Calculated properties

hexagonal Hf2NiAl3 (space group P63/mmc), neutral point defect V(Ni), 36-atom cell | DFT-r2SCAN | near-Fermi-level density of states (DOS, window half-width ≈ 0.4 eV) 0.786 states/eV per atom
tetragonal WCo2Ni (space group I4/mmm) | r²SCAN+rVV10 | volume 11.3 Å3/atom
(100)-oriented orthorhombic Zr5FePt2 surface (space group Pbam), 10.7 Å film | DFT-r2SCAN | electron work function 3.07 eV
triclinic Mg5Pd4In4 (space group P-1), neutral point defect B(i), 26-atom cell, from the pure elements | optB88-vdW (remark: doubtful: it includes the strain energy of another functional's geometry) | formation energy 2.30 eV
monoclinic Ta4VS8 (space group Cm) | DFT-PBEsol | ΔHf -1.05 eV atom⁻¹
trigonal SiC (space group P3m1), point defect O(C) (site 1 of 5), 1 in 35 | DFT-PBEsol | ΔE_sub -0.49 eV
La3CSb (space group P63/mmc), (10-10) surface, 12.1 Å film | DFT-HSE06 | electron work function 3.00 eV
(100)-oriented tetragonal YRhNiB2C surface (space group I-4m2), 5.4 Å film | DFT-r2SCAN | surface formation energy 2.39 J m-2
PtZnIn, thin (110)-oriented layer, about 11 Å thick, with Sn for the outermost In | DFT (LDA) | near-Fermi-level density of states (DOS, window half-width ≈ 0.2 eV) 0.405 states/eV per atom
tetragonal CaMgNiGe2 (space group I-4m2) | WC | near-Fermi-level density of states (DOS, window half-width ≈ 0.4 eV) 0.499 states/eV per atom
(010)-oriented orthorhombic TlHgCl3 surface (space group Pnma), 6.4 Å film | HISS | calculated bandgap energy 4.67 eV; vs measured: bulk TlHgCl3 (Pnma): band gap = 2.74 eV (single crystal, 292 K, optical absorption edge)
rhombohedral MgCd3ZnTe5 (space group R3m) | DFT-PBEsol | bulk elastic modulus 42 GPa